Calculated properties

According to DFT-PBEsol, galena (lead(II) sulfide) (Fm3̄m) has a longitudinal sound speed in the polycrystalline material of 3.641 km s⁻¹, a polycrystalline transverse sound velocity of 2.040 km s⁻¹ and a θ_D from the mean sound velocity of 228.9 K. In the lab, it shows a longitudinal speed of sound of 3450 m/s (300 K, ultrasonic pulse-echo), a transverse speed of sound of 1910 m/s, or 1.91 km/s (NaCl type) and a Debye temperature of 227 K (200 K, calorimetric). According to DFT-PBE, orthorhombic Mg₆SiSnGe (Imm2) (remark: doubtful: the gap is so narrow that the bands may be crossed or inverted) has a computed VBM–CBM gap of 0.08 eV. According to PBE+D3(BJ), a (100) slab of monoclinic rubidium germanium chloride (RbGeCl₃) (P2₁/m) (16.4 Å thin film) has a conduction band minimum below the vacuum level of 1.91 eV. According to DFT-PBE, the (110) surface of TiMg (Pm-3m) (9.4 Å film) has an E_vac − E_F of 3.00 eV. At the RPBE level, a (110) slab of tetragonal titanium orthosilicate (TiSiO₄) (I4₁md) (6.6 Å thin film) shows a VBM depth below vacuum of 7.57 eV. At the revPBE level, a neutral Bi vacancy in hexagonal Na3Bi (P63/mmc) (24-atom cell) shows a computed width of the largest electronic gap close to E_F of 0.509 eV and a computed electronic gap between occupied and empty levels of 0.000 eV. Measurements on Na3Bi (monolayer (single triple layer), (001) oriented, P63/mmc) find a band gap of 0.44 eV (monolayer, film, 5 K, scanning tunnelling spectroscopy). According to DFT-PBE, the (11-20) surface of AgGaSbCl (R3m) (4.4 Å film) has a computed min. direct gap of 2.159 eV. According to HSE06@PBE, the (11-20) surface of ferroelectric LiNbO3 (R3c) (7.7 Å film) has a VBM depth below vacuum of 8.33 eV. At the rSCAN level, an atomically thin sheet of MoSTe (remark: doubtful) shows a VBM depth below vacuum of 4.57 eV. At the DFT-PBEsol level, a (010) slab of orthorhombic AgMgN (Pnma) (7.1 Å thin film) shows an E_vac − E_F of 4.32 eV. At the DFT-PBEsol level, the (11-20) surface of Al4P3As (R3m) (5.9 Å film) shows a conduction band minimum below the vacuum level of 5.23 eV. According to DFT-r2SCAN, a (110) slab of tetragonal YScN₂ (P4/mmm) (11.7 Å thin film) has a VBM depth below vacuum of 3.29 eV. At the LAK level, the (110) surface of HfSnO4 (I41md) (4.8 Å film) shows a VBM depth below vacuum of 8.17 eV. According to PBE+D3, a (110) slab of thortveitite-type cadmium pyroarsenate (C2/m) (16.7 Å thin film) has a conduction band minimum below the vacuum level of 5.46 eV. At the DFT-r2SCAN level, a neutral S vacancy in MgSc2S4 (Fd-3m) (28-atom cell) shows an average nearest-neighbor outward relaxation at the defect site of -0.105 Å and a greatest distance moved by any host atom of 0.475 Å. According to DFT-PBE, a neutral Na vacancy in K4Na2Al2As3P (P1) (24-atom cell) has an average nearest-neighbor outward relaxation at the defect site of -0.077 Å and a greatest distance moved by any host atom of 0.300 Å. According to r²SCAN+rVV10, an atomically thin sheet of monoclinic MnCdCl₄ (P2/m) (thickness 1 layer) has a max. atomic spin moment m_s of 4.535 μ_B. At the HSE06@PBE level, a (100) slab of orthorhombic GaIn₂P₂As (Imm2) (8.3 Å thin film) shows a conduction band minimum below the vacuum level of 3.71 eV. At the DFT-PBEsol level, monoclinic Al₅NiCo (Cm) shows a minimum atomic pair distance r_min of 2.482 Å. According to TPSS, Ca substituting for Na in NaLaTi2O6 (I-42m) (1 in 4) (remark: doubtful: it includes the strain energy of another functional's geometry) has an energy of substitution of -2.50 eV. At the HSE06@PBE level, a (010) slab of monoclinic ordered Ga₀.₅Al₀.₅As (Cm) (4.0 Å thin film) shows a VBM depth below vacuum of 5.82 eV. At the DFT-PBE level, the point defect Hg_In in zinc-blende indium bismuthide (1-in-16 replacement) (remark: doubtful) shows an energy of substitution of 0.38 eV. According to DFT-PBEsol, a (100) slab of orthorhombic NbTiO₄ (Cmmm) (10.0 Å thin film) (remark: doubtful: it includes the strain energy of another functional's geometry) has an E_surf of 0.98 J/m². At the PET-MAD-S 1.6 (machine-learned potential) level, a (110) slab of zinc-blende indium(III) phosphide (4.2 Å thin film) shows an E_surf of 0.60 J/m². Measurements on it find a surface energy of 0.86 J/m² (single crystal, (110) face, indentation bend fracture). At the DFT (LDA) level, the point defect V_W[0] in trigonal WTaSSe₃ (P3m1) (24-atom simulation cell) shows a density of electronic states g(E) within roughly 0.4 eV on either side of the Fermi level of 0.671 states/eV per atom. According to DFT-r2SCAN, an atomically thin sheet of rhombohedral GeSb₂STe₃ (R3m) (thickness 1 layer) (remark: doubtful: it includes the strain energy of another functional's geometry) has a ΔE_f of -0.12 eV atom⁻¹. At the DFT (LDA) level, a sheet of WMoSe4 (Cc) (2 layers) (remark: doubtful) shows a VBM depth below vacuum of 5.27 eV. At the DFT-r2SCAN level, the point defect V_In[0] (site 2 of 2) in trigonal GaIn₂Sb₃ (P3m1) (24-atom simulation cell) shows an average nearest-neighbor outward relaxation at the defect site of -0.316 Å and a greatest distance moved by any host atom of 0.341 Å. At the rSCAN level, a (110) slab of fluorite-type platinum dialuminide (4.2 Å thin film) shows a density of electronic states g(E) within roughly 0.2 eV on either side of the Fermi level of 0.770 states/eV per atom. According to DFT-PBEsol, the point defect As_C (3-fold site) in rhombohedral ZrSiC₂ (R3m) (1-in-14 replacement) has a computed width of the largest electronic gap close to E_F of 1.198 eV and a computed electronic gap between occupied and empty levels of 0.000 eV. According to RPBE, a neutral N interstitial in IrO2 (P42/mnm) (24-atom cell) has a density of electronic states g(E) within roughly 0.4 eV on either side of the Fermi level of 0.441 states/eV per atom. At the r²SCAN+rVV10 level, a (010) slab of monoclinic In₂Cu₃ScO₆ (C2/m) (4.9 Å thin film) shows an E_surf of 1.29 J/m².